* Ca6SnSiO2 (P4/mmm), biaxially strained by +1.2% in the (110) plane: HSE06 calculated bandgap energy 0.36 eV
* BaSrAl4S8 (C222), biaxially strained by -2% in the (100) plane: TPSSh calculated bandgap energy 4.74 eV
* Y2Ga2Ge2N (I4/mmm), at 5 GPa: PBEsol calculated bandgap energy 0.00 eV
* barium gallate (Pnma): HSE06 calculated bandgap energy 3.82 eV
* KMgBiCl6 (P312), at 3 GPa: SCAN0 calculated bandgap energy 5.82 eV
* barium dititanate (Pnma), uniaxial [010] strain of +0.8%: PBEsol calculated bandgap energy 2.76 eV; vs experimental value: unstrained BaTi2O5 (C2): band gap 3.4 eV (single crystal, optical absorption edge)
* SrSn3Ti4O12 (Amm2): HSE12 calculated bandgap energy 2.73 eV
* TaNbMo14 (Cmmm): r2SCAN calculated bandgap energy 0.00 eV
* HgCoC4N4Se4 (I-4): HISS (remark: doubtful: the k-points may have missed a band edge, or a crossing of bands) calculated bandgap energy 3.80 eV
* CuBS2 (I-42d), biaxially strained by -0.8% in the (100) plane: r2SCAN calculated bandgap energy 1.91 eV; vs experimental value: CuBS2 (I-42d): optical gap 3.61 eV (at an unstated temperature, by diffuse reflectance, on a powder)
* Y2InGaAl3N7 (Cm): GW (G0W0@r²SCAN) calculated bandgap energy 2.78 eV
* MoW2Se4Te2 (P3m1): HSE06 calculated bandgap energy 1.15 eV
* hafnium disulfide, ultrathin sheet: HSE06@PBE calculated bandgap energy 2.27 eV
* KRhSe2 (R-3m): PBEsol+DMFT calculated bandgap energy 1.20 eV
* BaSrSbCl (R3m): HSE06 calculated bandgap energy 1.65 eV
* Sr2CuN2O8 (C2/m): PBEsol+DMFT calculated bandgap energy 3.32 eV
* PbMg2Se2Te (Immm): HSE06 calculated bandgap energy 1.07 eV
* Sr2ZrO2Se2 (I4/mmm), at the lattice parameters of Sr2ZrO2S2: HSE06 calculated bandgap energy 2.69 eV
* MnAu2Ag6 (P-1), uniaxial [100] strain of +2%: HSE06 calculated bandgap energy 0.00 eV
* PbPtF6 (R-3m): BEEF-vdW calculated bandgap energy 1.94 eV
* RbAg2PS4 (I-42m), at the lattice parameters of KAg2PS4: optB88-vdW calculated bandgap energy 0.94 eV
* Ga6AsSb5 (R3): HSE06 calculated bandgap energy 0.48 eV
* trigonal BaSi2 (P-3m1), +1.5% biaxial strain in the (11-20) plane, other dimensions held: r²SCAN+D3(BJ) calculated bandgap energy 0.00 eV; vs experimental value: unstrained BaSi2 (Pnma): band gap 1.3 eV
* Cu2CdSiTe4 (Ama2), +4.5% shear strain between [100] and [010]: r²SCAN0 calculated bandgap energy 2.02 eV
* strontium hexafluorozirconate (Fm-3m): WC calculated bandgap energy 7.05 eV
* platinum digermanide (Pnnm): r²SCAN-L calculated bandgap energy 0.00 eV; vs experimental value: band gap 0 eV (metallic, no gap)
* TiNi4Al5 (P4/mmm), biaxially strained by -2% in the (001) plane: PBEsol calculated bandgap energy 0.00 eV
* LaTa2Ge2 (I4/mmm), biaxially strained by +0.75% in the (100) plane: r2SCAN calculated bandgap energy 0.00 eV
* Y3ScO6 (R-3), uniaxial [0001] strain of +4.5%: TPSSh calculated bandgap energy 5.42 eV
* CaRhO6Br (P312), biaxially strained by -1.2% in the (0001) plane: B1WC calculated bandgap energy 2.49 eV
* La3YLu2O9 (P3m1), under biaxial strain of -3% in the (10-10) plane, other dimensions fixed: HSE06 calculated bandgap energy 5.27 eV
* BeHgZn3S5 (Imm2): HSE06 calculated bandgap energy 2.58 eV